DFT results

HSE06 run on AgBiI4 (space group Imma) finished: calculated minimum vertical gap between the valence and conduction bands = 2.14 eV; vs experiment: AgBiI4 (alloy, Fd-3m): smallest direct gap 1.8 eV (film, UV-vis absorption)
HSE06 run on Al2LiO5Sc (space group Cmcm) finished: calculated minimum vertical gap between the valence and conduction bands = 4.85 eV
PBE0 run on RbClO4 (space group I41/amd) finished: calculated minimum vertical gap between the valence and conduction bands = 8.35 eV, mass density = 2.98 g/cm3, ΔE vs. competing phases = 70 meV atom⁻¹; vs experiment: RbClO4 (Pnma): density 3.01 g/cm³
HSE06 run on Ac2Br2O4Th (space group I4/mmm) finished: calculated minimum vertical gap between the valence and conduction bands = 5.61 eV
HSE06 run on As2O6Rb3Sc (space group P-3m1) finished: calculated minimum vertical gap between the valence and conduction bands = 4.56 eV
HSE06 run on Ca4Al2Si2O11 (space group C2) finished: calculated minimum vertical gap between the valence and conduction bands = 6.57 eV
r²SCAN+U run on FeKLa2O4 (space group P-6m2) finished: calculated minimum vertical gap between the valence and conduction bands = 1.08 eV
r²SCAN+U run on CoF7FeRb (space group Pc) finished: calculated minimum vertical gap between the valence and conduction bands = 2.54 eV
HSE06 run on AuClCsF2 (space group C2/m) finished: calculated minimum vertical gap between the valence and conduction bands = 2.83 eV
HSE06 run on Br6Cs2LiSc (space group P-3m1) finished: calculated minimum vertical gap between the valence and conduction bands = 4.45 eV
HSEsol run on K3SbSe4 (space group R3c) finished: calculated minimum vertical gap between the valence and conduction bands = 2.48 eV, calculated SOC-corrected band gap = 2.42 eV, mass density = 3.62 g/cm3, ΔE vs. competing phases = -29 meV atom⁻¹
GGA-PBE run on BeK4P2 (space group R-3m) finished: calculated minimum vertical gap between the valence and conduction bands = 1.17 eV
HSE06 run on N2NaV (space group R-3m) finished: calculated minimum vertical gap between the valence and conduction bands = 0.27 eV
r²SCAN+U+rVV10 run on Br2ClCrCs (space group P4/mbm) finished: calculated minimum vertical gap between the valence and conduction bands = 1.27 eV
HSE06 run on Br4Cl2Li2Zr (space group Cc) finished: calculated minimum vertical gap between the valence and conduction bands = 3.99 eV
r²SCAN run on BaO6Ru2 (space group F222) finished: calculated minimum vertical gap between the valence and conduction bands = 0.58 eV
HSE06 run on AsGe3RbS5 (space group P1) finished: calculated minimum vertical gap between the valence and conduction bands = 2.13 eV
HSE06 run on GaLaO3 (space group Cmcm) finished: calculated minimum vertical gap between the valence and conduction bands = 4.53 eV; vs experiment: GaLaO3 (orthorhombic perovskite, Pnma): band gap 4.4 eV
HSE06 run on Bi2Ni5O12 (space group C2/m) finished: calculated minimum vertical gap between the valence and conduction bands = 1.57 eV
HSE06 run on β-GaNaO2 finished: calculated minimum vertical gap between the valence and conduction bands = 4.66 eV
HSE06 run on Li3P7 (space group R3c) finished: calculated minimum vertical gap between the valence and conduction bands = 3.06 eV
r²SCAN run on ordered In0.5Al0.5SiO3 (space group C2) finished: calculated minimum vertical gap between the valence and conduction bands = 3.71 eV
HSE06 run on akimotoite (MgSiO3) (space group R-3) finished: calculated minimum vertical gap between the valence and conduction bands = 8.30 eV, mass density = 3.82 g/cm3, ΔE vs. competing phases = 108 meV atom⁻¹; vs experiment: density 3.795 g/cm³ (ilmenite structure, 298 K); MgSiO3 (enstatite, Pbca): band gap 8.8 eV (300 K, normal-incidence specular reflectance)
r²SCAN run on CsO4Re (space group Pnma) finished: calculated minimum vertical gap between the valence and conduction bands = 4.97 eV